Fe2Sn3Pb in No. 42 / SevenNet-l3i5 (machine-learned potential) / VRH shear modulus G: 18.62 GPa / Young's modulus E in the Hill approximation: 51.53 GPa / frequency of the highest optical mode at Γ in the computed cell: 159.9 cm-1 / formation energy referenced to the I4/mcm phases of FeSn2 and FePb2: 24.33 meV per atom / isotropic Poisson ratio (VRH): 0.384 / longitudinal wave speed cL in a polycrystal: 3.262 km/s
HfV2P (100) surface in No. 63, 5.0 Å film / PBEsol / E_surf: 2.88 J m-2
Ta2NbW6Al3 in Immm / PBEsol / incompressibility: 229 GPa
chalcopyrite CuAlS2 in I-42d, Sb substituting for S, 1 in 16 / HSE12s / calculated widest gap in the density of states around EF: 1.440 eV / calculated occupied-unoccupied gap: 0.000 eV / net magnetic moment of the simulation cell (spin only): 1 μB / largest atomic spin magnetic moment: 0.412 μB; vs experimental value: undoped CuAlS2 (I-42d): band gap = 3.46 eV